Simulation summary

Formula  Space group  System  Method  Remark  Result  lab value
MnLiAs  #129  -0.5% biaxial strain in the (100) plane  GGA-PBEsol  -  average volume per atom 17 Å^3/atom  unstrained MnLiAs (P4/nmm): volume = 18.72 Å³/atom (diffraction)
C14H18Br2N2Pd  #2  at 4 GPa  rVV10  -  average volume per atom 9 Å^3/atom  C14H18Br2N2Pd (P-1) at ambient pressure: volume = 10.39 Å³/atom (100 K, diffraction)
Au2Ca4O  #11  -  MACE-MPA-0 (machine-learned potential)  -  formation energy per atom -1.3 eV/atom  -
β-vanadium pentoxide  -  +2% biaxial strain in the (001) plane  rev-vdW-DF2  -  directionally averaged hole effective mass (harmonic mean) 2.313 m₀; E_strained − E_unstrained 6.673 meV atom⁻¹; ⟨σ∥⟩ (tension positive) 4.677 GPa  -
SnTi2  #194  -  BEEF-vdW  -  near-Fermi-level density of states (DOS, window half-width ≈ 0.2 eV) 0.593 states/eV per atom  -
MgLi2SiS2Te2  #5  -  SG4  doubtful  effective mass of electrons 0.52 m₀  -
copper aluminum oxide  #122  -  r²SCAN  -  formation energy per atom -2.1 eV/atom  -
Al7GaP2As6  #6  -  M06-2X  -  calculated lowest direct band-gap energy E_dir 4.205 eV  -
Ge2S3H2  #148  -0.75% biaxial strain in the (0001) plane  rev-vdW-DF2  -  calculated VBM–CBM gap 2.0 eV  -
antimony trisulfide  -  2D form, on the lattice of Sb2Se3  GGA-PBEsol  doubtful: it relaxed to a cell whose proportions differ from the given one's by over 8%  conduction band minimum below the vacuum level 4.7 eV  -
diphosphorus trisulfide  #11  -  r2SCAN+D3(BJ)  -  reflectance at 589 nm 53.45 %; refractive index n (λ = 589 nm) 3.616; optical constant k at λ = 589 nm 3.125; refractive index n (λ = 193 nm) 1.661; optical constant k at λ = 193 nm 1.831  -
PtMn  P4/mmm  +2% biaxial strain in the (100) plane  r²SCAN  -  average volume per atom 15 Å^3/atom  unstrained PtMn (P4/mmm): volume = 13.79 Å³/atom (diffraction)
CoRhAs2  Pmn21  -  PET-OMat-S (machine-learned potential)  -  Debye temperature (elastic) 356.1 K  -
hexagonal NiMg2  -  -  GGA-PBEsol  -  near-Fermi-level density of states (DOS, window half-width ≈ 0.4 eV) 0.498 states/eV per atom  -
RuTiSr2O6  #139  -  r2SCAN+D3(BJ)  -  magnetic moment 0.2 Bohr magnetons per atom  -
AgCu2O4  P2/m  -  PBEsol+DMFT  -  calculated VBM–CBM gap 0.0 eV  -
Ba2NiCuAs2  P-6m2  on the lattice of Sr2NiCuAs2  HSE  -  calculated VBM–CBM gap 0.0 eV  -
hexabromodisilane  #148  -  r2SCAN+D3(BJ)  -  elastic modulus C33 18.27 GPa; elastic modulus C44 2.63 GPa; isotropic Poisson ratio (VRH) 0.247  -
β-silver gallium oxide  -  -  PET-OMat-S (machine-learned potential)  -  average volume per atom 14 Å^3/atom  volume = 13.59 Å³/atom (293 K, diffraction)
GaNiHf  #189  -1.5% biaxial strain in the (0001) plane  r²SCAN  -  calculated VBM–CBM gap 0.0 eV  -
ScCs2Br5  #123  on the lattice of Cs2ScCl5  HSE  -  elastic modulus C33 73.32 GPa; elastic modulus C44 8.00 GPa; isotropic Poisson ratio (VRH) 0.298; longitudinal sound speed in the polycrystalline material 2.787 km s⁻¹; polycrystalline transverse sound velocity 1.495 km s⁻¹; Debye temperature (elastic) 149.6 K  -
Cs2MgPbP2  P-4m2  -  PET-OMat-S (machine-learned potential)  -  lowest zone-centre optic mode frequency (negative when imaginary) 41.46 cm-1  -
W2Zr3  #139  +0.8% uniaxial strain along [001]  BLYP  -  near-Fermi-level density of states (DOS, window half-width ≈ 0.2 eV) 1.469 states/eV per atom  -
K3Cs3H4F2  #5  -  DFT-LDA  doubtful  directionally averaged hole effective mass (harmonic mean) 1.205 m₀  -